DFT results

formula; symmetry; system; method; volume per atom [Å³/atom]; lab value
h-BN; P63/mmc; +2% uniaxial strain along [11-20]; GFN1-xTB (tight binding); 9.3; unstrained BN (P63/mmc): volume 9.04 Å³/atom (diffraction)
WRu2Al; Fm-3m; -; PBEsol; 14.0; -
PdNiGe2; Pmn21; -2.4% equibiaxial strain in (001); PET-OMat-S (machine-learned potential); 15.0; -
GeSi3C3Sn; P3m1; -; PBE+D3(BJ); 14.0; -
Ir4ZrGa3; Im-3m; -; PBE; 15.3; -
PtNiAl3; P3m1; -; TPSS; 14.9; -
Ni6Al2BiSb; Pmm2; -; r2SCAN; 14.6; -
novgorodovaite (CaCH2O3Cl); -; +2% equibiaxial strain in (001); PBEsol; 11.8; unstrained CaCH2O3Cl (C2/m): volume 11.88 Å³/atom (diffraction)